In2AlP3 (P3m1), uniaxially strained by +0.8% along [0001] by PBE → volume per atom 25 Å3/atom
MgPbSSe (R3m) by PBE → volume per atom 24 Å3/atom
ScSbSe2Te (R3m) by PBE+D3(BJ) → volume per atom 27 Å3/atom
ZnS (zinc(II) sulfide) (P3m1) by PBE → volume per atom 20 Å3/atom; vs measured: ZnS (4-layer polytype, P63mc): volume 19.81 Å³/atom (diffraction)
Li2TaNbO6 (Amm2), -0.75% isotropic strain within the (100) plane by PBEsol → volume per atom 14 Å3/atom
PdReSe4 (P3m1), P = 0.5 GPa by rev-vdW-DF2 → volume per atom 21 Å3/atom
Cu2S (cuprous sulfide) (Pn-3m) by PBEsol → volume per atom 19 Å3/atom; vs measured: Cu2S (P43212): volume 15.02 Å³/atom (diffraction)
NaCl-type thallous bromide by MACE-MPA-0 (machine-learned potential) → volume per atom 39 Å3/atom; vs measured: TlBr (Pm-3m): volume 31.52 Å³/atom (diffraction)